Simulation summary

According to DFT-PBEsol, tetragonal AuZn2 (space group I4/mmm) has a volume of 15.0 Å³ per atom. At the SevenNet-l3i5 (machine-learned potential) level, tetragonal Sr2FeTaO6 (space group P4/mmm) shows a volume of 13.1 Å³ per atom. In the lab, Sr2FeTaO6 (P21/c) shows a volume of 12.57 Å³/atom (diffraction). At the DFT-PBEsol level, In3P2As (space group Pmn21) shows a volume of 26.3 Å³ per atom. According to PBE+D3(BJ), monoclinic HfPtS2Se2 (space group Pm) (-2% uniaxial deformation along [010]) has a volume of 20.8 Å³ per atom. According to rev-vdW-DF2, trigonal Ge2Ga2Se5 (space group P-3m1) has a volume of 22.2 Å³ per atom. At the DFT-PBEsol level, Mn2Re2O7 (space group Fd-3m) shows a volume of 11.5 Å³ per atom. At the PET-MAD-S 1.6 (machine-learned potential) level, trigonal ordered CdS0.5Se0.5 (space group P3m1) (ordered P3m1 structure with 38% unlike-atom pairs) shows a volume of 27.0 Å³ per atom. According to Tersoff (force field), monoclinic ordered Ge0.4Si0.6 (space group Cm) (biaxially strained by -2% in the (010) plane) has a volume of 20.4 Å³ per atom. At the MACE-MPA-0 (machine-learned potential) level, beta-silicon nitride (biaxially strained by -1.6% in the (10-10) plane) shows a volume of 10.4 Å³ per atom. As measured, unstrained Si3N4 (P63/m) has a volume of 10.40 Å³/atom (295 K, diffraction). At the PET-OMAD-S (machine-learned potential) level, tetragonal ordered In0.5Al0.5P (space group P-4m2) shows a volume of 22.8 Å³ per atom. According to DFT-PBEsol, tetragonal Y2AgCuCl8 (space group P-4) has a volume of 26.0 Å³ per atom. At the DFT-PBEsol level, tetragonal Na2SrSiS4 (space group I-4) shows a volume of 24.5 Å³ per atom. At the MACE-MPA-0 (machine-learned potential) level, tetragonal Ti2VC3 (space group I4/mmm) shows a volume of 9.8 Å³ per atom. At the DFT-PBE level, orthorhombic TiNbGa2 (space group Pmmm) (biaxially strained by -2.25% in the (001) plane) shows a volume of 15.8 Å³ per atom. At the revPBE level, tetragonal BaCuSnSe4 (space group I4mm) shows a volume of 30.4 Å³ per atom. According to rigid-ion Morse (force field), BaTiO3 (space group Amm2) (+1.5% uniaxial strain along [100]) (remark: doubtful) has a volume of 12.9 Å³ per atom. As measured, unstrained BaTiO3 (Amm2) has a volume of 12.87 Å³/atom (diffraction). According to DFT-PBEsol, rhombohedral Ni2Cu3 (space group R-3m) has a volume of 10.9 Å³ per atom. At the MACE-MPA-0 (machine-learned potential) level, cubic Li3TlTe3 (space group Pm-3m) (biaxially strained by +0.5% in the (111) plane) shows a volume of 32.0 Å³ per atom. At the DFT-PBE level, trigonal NaBiTe2 (space group P3m1) shows a volume of 41.9 Å³ per atom. According to DFT-PBE, orthorhombic ordered Mg0.75Cd0.25F2 (space group Amm2) has a volume of 12.7 Å³ per atom. According to PBE+U, HfTi3O8 (space group Cmmm) has a volume of 11.4 Å³ per atom. According to MACE-MPA-0 (machine-learned potential), orthorhombic Zr2VRu3Si3 (space group Amm2) (biaxially strained by +1.2% in the (001) plane) has a volume of 15.5 Å³ per atom. According to DFT-PBE, tetragonal Ni2GaGe4 (space group P4/mbm) has a volume of 15.8 Å³ per atom. According to DFT-PBEsol, tetragonal HfTi6N7 (space group I4/mmm) (biaxially strained by +1% in the (001) plane) has a volume of 9.8 Å³ per atom.